DFT (r2SCAN) predicts that CsZnCl3 [R3m] has a magnetic moment of 0.00 μB/atom.

evGW0 from r2SCAN gives ilmenite-type NbNaO3 a least direct gap by evGW0 of 6.66 eV. Measurements on NbNaO3 (Pbcm) find a smallest direct gap of 4.45 eV (295 K, spectroscopic ellipsometry).

r2SCAN+rVV10, from the Fermi surface predicts that Nb2B3Cl [Cmcm] has a mean plasma frequency of 4.20 eV.

DFT (r2SCAN) predicts that V2IrB2 [P4/mbm] has a volume of 10.3 Å³/atom.

r2SCAN+rVV10, for the best-conducting or the mean polarisation predicts that Cs2PdCl5 [P4/mmm] has a photon energy at which transitions between bands give an ε2 of 1 for the best-conducting or the mean polarisation of 2.46 eV.

r2SCAN+rVV10 predicts that LaKTe2 [I4_1/amd] has a magnetic moment of 0.00 μB/atom.

r2SCAN+rVV10, averaged at 300 K predicts that InPS4 [I-4] has a mean hole mass of 0.978 mₑ.

hybrid DFT (HSE06) gives sulvanite NbCu3Te4 a calculated band gap of 1.52 eV.

DFT (r2SCAN) predicts that MgZnPI [Pna21] has a density of 3.46 g/cm³, an energy above competing phases of 89 meV/atom and a cohesive energy of 2.63 eV/atom.

DFT (r2SCAN) gives IrTcHf2 [Fm-3m] a resistivity at 300 K of 7.1 μΩ cm.

r2SCAN+rVV10 predicts that NaCaPt2P2 [P-6m2] has a width of the hyperbolic range of photon energy of 1.18 eV, a chroma C* of 2, a lightness L* of 80, a redness a* of -2, a yellowness b* of 1 and a least plasma energy over polarisations of 2.86 eV.

r2SCAN+rVV10 gives BiCaNa [P6_3/mmc] a calculated band gap of 0.00 eV.